Computed values

Task: estimate the AM05 result for osmium digermanide (OsGe₂) (C2/m, #12).
Answer: length of lattice vector a 8.984 Å, b lattice parameter 3.078 Å, lattice parameter c 7.649 Å and angle between the a and c axes 119.11 deg

In the lab, ZrAu2 (I4/mmm) shows a = 3.53 Å (MoSi2 type).
Q: What does vdW-DF2 give for ZrAu2 (I4/mmm)?
A: The length of lattice vector a is 3.715 Å and the lattice parameter c is 9.109 Å.

Measurements on Ba2YInSe5 (Cmc21) find a = 4.252, b = 18.74, c = 13.271 Å (153 K, diffraction, on the paper's own axes).
Q: What does r²SCANh give for Ba2YInSe5 (Cmc21)?
A: The length of lattice vector a is 4.283 Å, the b lattice parameter is 18.996 Å and the lattice parameter c is 13.431 Å.

When FeSb2S4 (Pnma) is measured, a = 11.423, b = 3.765, c = 14.174 Å (diffraction, on the paper's own axes).
Q: What does r²SCAN0 give for berthierite (FeSb₂S₄)?
A: The length of lattice vector a is 11.732 Å, the b lattice parameter is 3.747 Å and the lattice parameter c is 14.660 Å.

As measured, PbTiO3 (P4mm) has a = 3.896 Å (perovskite cell, c/a 1.063).
Task: estimate the r²SCAN+rVV10 result for tetragonal lead titanium oxide.
Answer: length of lattice vector a 3.876 Å and lattice parameter c 4.209 Å

In experiments on Tl2TeI6 (P21/c), a = 7.765, b = 8.174, c = 13.756 Å (X-ray powder diffraction, on the paper's own axes).
Task: estimate the LAK result for Tl₂TeI₆ (P2₁/c, #14).
Answer: length of lattice vector a 8.069 Å, b lattice parameter 8.531 Å, lattice parameter c 14.065 Å and angle between the a and c axes 124.38 deg

Task: estimate the PBE result for RbBiGeS₄ (P2₁/c, #14).
Answer: length of lattice vector a 6.738 Å, b lattice parameter 6.961 Å, lattice parameter c 18.304 Å and angle between the a and c axes 107.55 deg

Measurements on TiC (Fm-3m) find a = 4.33 Å.
Q: What does r²SCAN0 give for rock-salt titanium monocarbide?
A: The length of lattice vector a is 4.305 Å.

Experiment gives TlHgCl3 (Pnma) a = 9.16, b = 4.355, c = 14.04 Å (powder X-ray diffraction, on the paper's own axes).
Task: estimate the SCAN result for TlHgCl₃ (Pnma, #62).
Answer: length of lattice vector a 9.265 Å, b lattice parameter 4.381 Å and lattice parameter c 13.898 Å

Experiment gives Rb4Ge(P2Se6)2 (Pca21) a = 14.188, b = 7.357, c = 24.291 Å (293 K, diffraction, on the paper's own axes).
Q: What does BLYP give for Rb₄Ge(P₂Se₆)₂ (Pca2₁, #29) (remark: it relaxed far from the starting structure)?
A: The length of lattice vector a is 15.467 Å, the b lattice parameter is 8.046 Å and the lattice parameter c is 25.776 Å.

As measured, La2S3 (Pnma) has a = 7.66, b = 4.22, c = 15.95 Å (diffraction, on the paper's own axes).
Q: What does BLYP give for lanthanum(III) sulfide (La₂S₃) (Pnma, #62)?
A: The length of lattice vector a is 7.816 Å, the b lattice parameter is 4.220 Å and the lattice parameter c is 16.209 Å.

In the lab, BeAl2O4 (Pnma) shows a = 9.404, b = 5.476, c = 4.427 Å (diffraction, on the paper's own axes).
Task: estimate the PBE0 result for BeAl2O4 (Pnma).
Answer: length of lattice vector a 9.390 Å, b lattice parameter 5.466 Å and lattice parameter c 4.416 Å

Task: estimate the vdW-DF3-opt2 result for LaRh (Cmcm, #63).
Answer: length of lattice vector a 3.950 Å, b lattice parameter 11.217 Å and lattice parameter c 4.182 Å

Experiment gives Rh2S3 (Pbcn) a = 8.462, b = 5.985, c = 6.138 Å (diffraction, on the paper's own axes).
Task: estimate the r²SCAN-L result for Rh2S3 (Pbcn).
Answer: length of lattice vector a 8.559 Å, b lattice parameter 6.039 Å and lattice parameter c 6.194 Å

When Ag2PdO2 (Immm) is measured, a = 3.008 Å (X-ray powder diffraction, on the paper's own axes).
Task: estimate the optB86b-vdW result for Ag₂PdO₂ (Immm, #71).
Answer: length of lattice vector a 3.005 Å, b lattice parameter 4.553 Å and lattice parameter c 9.968 Å

As measured, SrSe (Fm-3m) has a = 6.24 Å (NaCl type).
Q: What does HSE06 give for rock-salt strontium selenide?
A: The length of lattice vector a is 6.276 Å.

In the lab, CuInS2 (I-42d) shows a = 5.523, c = 11.125 Å (single crystal, powder X-ray diffraction).
Task: estimate the rev-vdW-DF2 result for chalcopyrite copper indium sulfide.
Answer: length of lattice vector a 5.544 Å and lattice parameter c 11.177 Å

In the lab, In2O3 (Ia-3) shows a = 10.117 Å (cubic bixbyite).
Q: What does rVV10 give for c-indium sesquioxide?
A: The length of lattice vector a is 10.323 Å.

As measured, HfO2 (P21/c) has a = 5.117, b = 5.175, c = 5.291 Å (on the paper's own axes).
Task: estimate the LAK result for monoclinic hafnium dioxide (P2₁/c, #14).
Answer: length of lattice vector a 5.157 Å, b lattice parameter 5.193 Å, lattice parameter c 5.347 Å and angle between the a and c axes 99.45 deg

When La4FeSb2Se10 (Pbcm) is measured, a = 15.596, b = 7.869, c = 13.96 Å (293 K, diffraction, on the paper's own axes).
Task: estimate the r²SCAN+D3 result for La4FeSb2Se10 (Pbcm) (remark: D3 may have made this false).
Answer: length of lattice vector a 15.605 Å, b lattice parameter 7.924 Å and lattice parameter c 13.844 Å

Experiment gives KSb (P21/c) a = 7.156, b = 6.917, c = 13.355 Å (diffraction, on the paper's own axes).
Task: estimate the vdW-DF2 result for KSb (P2₁/c, #14).
Answer: length of lattice vector a 7.404 Å, b lattice parameter 7.147 Å, lattice parameter c 13.747 Å and angle between the a and c axes 115.56 deg

Experimentally, NbB2 (P6/mmm) has a = 3.1, c = 3.31 Å (C32).
Task: estimate the HSE06+D3 result for hexagonal niobium diboride.
Answer: length of lattice vector a 3.066 Å and lattice parameter c 3.248 Å

Measurements on CoB (Pnma) find a = 5.247, b = 3.045, c = 3.954 Å (Guinier powder XRD, on the paper's own axes).
Task: estimate the r²SCAN+D3 result for cobalt monoboride (CoB) (Pnma, #62).
Answer: length of lattice vector a 5.089 Å, b lattice parameter 3.034 Å and lattice parameter c 3.869 Å

In experiments on Cu2O(SO4) (C2/m), a = 9.355, b = 6.312, c = 7.628 Å (monoclinic dolerophanite, C2/m setting, x-ray diffraction, on the paper's own axes).
Task: estimate the PBE result for dolerophanite (copper oxysulfate).
Answer: length of lattice vector a 9.529 Å, b lattice parameter 6.433 Å, lattice parameter c 7.944 Å and angle between the a and c axes 123.98 deg

Measurements on SbO2 (Pna21) find a = 5.456, b = 4.814, c = 11.787 Å (diffraction, on the paper's own axes).
Q: What does MS2 give for SbO2 (Pna21)?
A: The length of lattice vector a is 5.470 Å, the b lattice parameter is 4.848 Å and the lattice parameter c is 11.843 Å.

Experimentally, ZrGeO4 (I41/a) has a = 4.87, c = 10.57 Å (scheelite type).
Q: What does rVV10 give for scheelite zirconium germanate?
A: The length of lattice vector a is 4.940 Å and the lattice parameter c is 10.735 Å.

When AuCl3 (P21/c) is measured, a = 6.57, b = 11.04, c = 6.44 Å (X-ray cell quoted from Acta Cryst. 11, on the paper's own axes).
Q: What does r2SCAN give for gold trichloride (AuCl₃) (P2₁/c, #14)?
A: The length of lattice vector a is 6.648 Å, the b lattice parameter is 11.153 Å, the lattice parameter c is 6.561 Å and the angle between the a and c axes is 113.68 deg.

Experimentally, Na2WO4 (Fd-3m) has a = 9.13 Å (spinel, 298 K).
Task: estimate the AM05 result for Na2WO4 (Fd-3m).
Answer: length of lattice vector a 9.194 Å

Experimentally, ZrSi (Pnma) has a = 6.968, b = 3.778, c = 5.291 Å (diffraction, on the paper's own axes).
Task: estimate the r²SCAN-L result for FeB-type zirconium monosilicide.
Answer: length of lattice vector a 7.014 Å, b lattice parameter 3.790 Å and lattice parameter c 5.307 Å

Q: What does LDA give for Tl₂Hg₃S₄ (C2/c, #15)?
A: The length of lattice vector a is 11.239 Å, the b lattice parameter is 6.657 Å, the lattice parameter c is 12.612 Å and the angle between the a and c axes is 115.63 deg.

Measurements on LuNiC2 (Amm2) find a = 3.451, b = 4.479, c = 5.986 Å (single crystal, 298 K, single-crystal XRD, on the paper's own axes).
Q: What does vdW-DF-cx give for LuNiC₂ (Amm2, #38)?
A: The length of lattice vector a is 3.416 Å, the b lattice parameter is 4.464 Å and the lattice parameter c is 5.915 Å.

In the lab, Sc5Ga3 (P63/mcm) shows a = 8.067, c = 6.036 Å (Si3Mn5 type).
Q: What does r²SCANh give for Sc₅Ga₃ (P6₃/mcm, #193)?
A: The length of lattice vector a is 8.068 Å and the lattice parameter c is 5.978 Å.